Computed values

According to r²SCAN, the (010) surface of SrLaAgSTe2 (Cmcm) (14.4 Å film) has a calculated smallest direct gap of 1.560 eV.
According to r²SCAN, RuCo4Cu3 (Pmmm) has a calculated band gap of 0.0 eV.
According to LDA, MgZn$_{2}$(001) surface (No. 15) (12.1 Å thick layer) (remark: doubtful: it includes the strain energy of another functional's geometry) has a surface energy of 0.6 J/m².
According to PBEsol, $\mathrm{Ca_{Sr}}$ in SrMgPdZn (No. 160) (site fraction 1/13) has a density of states within about 0.4 eV of the Fermi level of 0.489 states/eV per atom.
At the optB88-vdW level, a neutral Pt vacancy (7-fold site) in SrCa2Pt8Pd (C2/m) (36-atom cell, from the pure elements) (remark: doubtful: it includes the strain energy of another functional's geometry) shows a defect formation energy of 1.8 eV.
At the PET-OMAD-S (machine-learned potential) level, Y$_{4}$Pt$_{4}$GaSn (No. 83) (remark: doubtful: the cell and its end members may not have kept one structure) shows an energy of mixing from Y2Pt2Sn and Y2Pt2Ga in the P4/mbm structure of 2.145 meV/atom.
According to PBEsol+D3(BJ), a (110) film of HgTl (about 11 Å thick, with Mg for the outermost Hg) has a work function of 3.8 eV.
At the r²SCAN level, CoAg(11$\bar{2}$0) surface (No. 156) (5.4 Å thick layer) shows a net moment of 1.0 μB per atom.
At the PET-OMat-S (machine-learned potential) level, La$_{2}$Cu$_{5}$Au (No. 38) shows a volume of 20 Å³ per atom.
At the HSE06 level, Co substituting for Fe in RuFeSi (Cmcm) (8.33% Co) shows a density of states within about 0.4 eV of the Fermi level of 0.254 states/eV per atom, a spin polarisation near the Fermi level of -0.32 %, a net spin moment of the cell of 38.03 μB and a largest spin moment on one atom of 3.194 μB.
According to r²SCAN, CrIr$_{2}$(001) surface (No. 63) (8.5 Å thick layer) has a density of states within about 0.2 eV of the Fermi level of 1.093 states/eV per atom.
At the PBEsol level, neutral $\mathrm{Va_{Au}}$ in Cs$_{3}$KAu$_{2}$P$_{2}$ (No. 6) (calculated in a cell of 32 atoms) (remark: doubtful: the moment doesn't fit the electron count, so bands are partly filled on this k-mesh) shows a net spin moment of the cell of 0.744 μB and a largest spin moment on one atom of 0.126 μB.
At the rVV10 level, $\mathrm{Bi_{Te}}$ in MgTe (No. 166) (site fraction 1/14) shows a substitution energy of 2.3 eV.
According to r²SCAN+rVV10, rhombohedral CrCl$_{3}$ (No. 148) has a net moment of 0.8 μB per atom. When it is measured, the saturation moment per atom is 0.75 μB (rhombohedral low-temperature phase, in a saturating field, 2 K, magnetization).
According to PBEsol, neutral $\mathrm{Va_{Ca}}$ in BaCaCuBiO$_{5}$ (No. 99) (calculated in a cell of 36 atoms) has a density of states within about 0.4 eV of the Fermi level of 0.227 states/eV per atom.
At the r²SCAN-L level, $\mathrm{I_{Br}}$ in a sheet of NbS$_{2}$Br$_{2}$ (site fraction 1/12) shows an electron affinity of 3.9 eV.
At the HSE12+SOC level, ZnGaSnSb$_{3}$(010) surface (No. 44) (8.9 Å thick layer) (remark: doubtful: this k-mesh is coarse for a metal) shows an ionization potential of 4.9 eV.
At the HSE06 level, Mg$_{2}$Pd$_{4}$Sn$_{3}$(110) surface (No. 12) (7.8 Å thick layer) shows a calculated band gap of 0.0 eV.
According to PBEsol, LaYSi$_{2}$O$_{7}$ (No. 5) has a volume of 14 Å³ per atom.
According to r²SCAN+D3(BJ)-ATM, NbRu$_{5}$Al$_{4}$(110) surface (No. 123) (8.6 Å thick layer) has a surface energy of 2.7 J/m².
At the PBEsol level, YMoN$_{3}$ (No. 26) shows an energy of formation of -1.0 eV per atom.
According to PBEsol, YCo$_{4}$Sn$_{6}$ (No. 121) has a bulk modulus of 116 GPa.
According to PBEsol, Mg$_{2}$CdZnO$_{4}$ (No. 65) has a bulk modulus of 162 GPa.
At the PBEsol+SOC level, ScCrO$_{4}$(110) surface (No. 141) (4.8 Å thick layer) (remark: doubtful: it includes the strain energy of another functional's geometry) shows a surface energy of 0.7 J/m².
According to r²SCAN+SOC, Cd substituting for Na (site 1 of 2) in Na3Mg2BiO6 (C2/m) (1 in 12) has a calculated gap between filled and empty levels of 0.000 eV.
At the SevenNet-l3i5 (machine-learned potential) level, Mn$_{2}$CoAl(110) surface (No. 99) (8.0 Å thick layer) shows a surface energy of 1.7 J/m².
According to MS-B86bl, Hf$_{5}$In (No. 123) has a calculated band gap of 0.0 eV.
At the PBEsol level, $\mathrm{Ga_{Ge}}$ in HfTa$_{2}$Ge$_{2}$ (No. 127) (site fraction 1/12) shows a substitution energy of 0.0 eV.
At the HSE06 level, Cu$_{3}$Sc$_{2}$InO$_{6}$ (No. 12) shows a density of 5.181 g/cm³, a mean distance to the nearest neighbour of 1.911 Å, a lattice constant a of 5.636 Å, a lattice constant b of 9.763 Å, a lattice constant c of 6.024 Å and a β of the conventional cell of 108.1 °.
According to r²SCAN, Fe$_{2}$Al(0001) surface (No. 164) (12.7 Å thick layer) has a surface energy of 2.8 J/m².
At the OFR2 level, LaPtInGa2 (P4/nmm) (remark: doubtful: it includes the strain energy of another functional's geometry) shows an energy of formation of -0.8 eV per atom.
According to PBEsol, ZrTiNbN$_{3}$ (No. 15) has a volume of 11 Å³ per atom.